Calculated properties

ordered NaCuBr0.5Cl0.5I in P3m1, (1,1) superlattice
functional: B1WC
computed band gap: 2.6 eV

CuBSeS in P-4, (2,2) superlattice
functional: GGA-PBEsol
hole mass (harmonic mean over directions): 0.537 m_e
shear modulus (Hill average): 58.27 GPa
Young's modulus (Hill average): 149.2 GPa
median energy of the optical transitions: 4.853 eV
Poisson's ratio (Hill average): 0.281
longitudinal speed of sound in a polycrystal: 6.131 km/s

ordered Ga2Se2Te0.5S0.5 in Imm2, (1,1) superlattice
functional: BEEF-vdW
remark: doubtful
electron effective mass: 0.20 m_e

Fe3Pt4Ni in I4/mmm
functional: MACE-MPA-0 (machine-learned potential)
elastic constant C44: 108.9 GPa
highest zone-centre vibration of the computed cell: 244.4 cm⁻¹
Poisson's ratio (Hill average): 0.316
longitudinal speed of sound in a polycrystal: 4.676 km/s
transverse speed of sound in a polycrystal: 2.425 km/s
elastic Debye temperature: 335.6 K

Co4Ni4N in Pmm2, (2,2) superlattice
functional: SOGGA
density of states within about 0.4 eV of the Fermi level: 1.244 states/eV per atom
spin polarisation near the Fermi level: -51.99 %
largest spin moment on one atom: 1.882 μB

ordered Cs0.5Rb1.5PtBiSb in Cm, (2,2) superlattice
functional: PET-OMat-S (machine-learned potential)
formation energy: -0.4 eV/atom

PdCd2Cu2Au2 in Pmm2, 1 + 1 superlattice
functional: GGA-PBEsol
density of states within about 0.4 eV of the Fermi level: 0.311 states/eV per atom

TiTaCu in P4/nmm
functional: r²SCAN
density: 10.46 g/cm³
mean distance to the nearest neighbour: 2.687 Å
lattice constant a: 3.203 Å
lattice constant c: 9.048 Å
mean distance from Ta to its 14 nearest neighbours: 2.976 Å

Cr2Mn3In in P4/mmm
functional: GGA-PBEsol
density of states within about 0.4 eV of the Fermi level: 1.045 states/eV per atom

YSiGe in P6/mmm, 1 + 1 superlattice
functional: r²SCAN
computed band gap: 0.0 eV

CrCo2Ru in I-4m2
functional: GGA-PBEsol
formation energy: 0.1 eV/atom

FeRuPt in I4mm
functional: GGA-PBEsol
remark: not the ground state
volume: 13 Å³/atom

ordered SrSi0.5Ge0.5O3 in Pmma, (2,2) superlattice
functional: BEEF-vdW
hole mass (harmonic mean over directions): 1.205 m_e
median energy of the optical transitions: 9.652 eV

Rb2Sn2AsBi in P3m1
functional: TM
reflectance at 589 nm: 42.26 %
refractive index at 589 nm: 3.810
extinction coefficient at 589 nm: 1.805
refractive index at 193 nm: 0.778
extinction coefficient at 193 nm: 1.691

LaLuO3 in P2/c, (2,2) superlattice
functional: TPSS
remark: doubtful
hole mass (harmonic mean over directions): 1.196 m_e

ZrTi2NiSi4 in Pm
functional: r²SCAN
density of states within about 0.4 eV of the Fermi level: 0.546 states/eV per atom

Sr2AgPdAu8 in P-6m2, (2,2) superlattice
functional: GGA-PBEsol
formation energy: -0.4 eV/atom

WZ GaAs
functional: MACE-MPA-0+D3(BJ) (machine-learned potential)
volume: 23 Å³/atom
measured: GaAs (F-43m): volume 22.59 Å³/atom (diffraction)

ordered LiLuPdSi0.5Ge0.5 in P3m1, (3,3) superlattice
functional: HSE
density: 8.659 g/cm³
mean distance to the nearest neighbour: 2.744 Å
lattice constant a: 4.514 Å
lattice constant c: 22.08 Å
mean distance from Ge to its 8 nearest neighbours: 2.771 Å
mean distance from Si to its 8 nearest neighbours: 2.755 Å

HfVS4 in P-3m1
functional: rVV10+SOC
density of states within about 0.4 eV of the Fermi level: 0.427 states/eV per atom
largest spin moment on one atom: 1.132 μB
largest orbital moment on one atom, in size: 0.014 μB

Rb2Pb2AsBi in P3m1
functional: GGA-PBEsol
elastic Debye temperature: 130.5 K

Mg2Ag2AsP in P4/nmm, 2 + 2 superlattice
functional: HSE
computed band gap: 0.0 eV

Pt2Ag in P-3m1
functional: HSE
formation energy: 0.0 eV/atom

Co2Al2SiGe in P4/nmm, 2 + 2 superlattice
functional: PET-OMat-S (machine-learned potential)
volume: 14 Å³/atom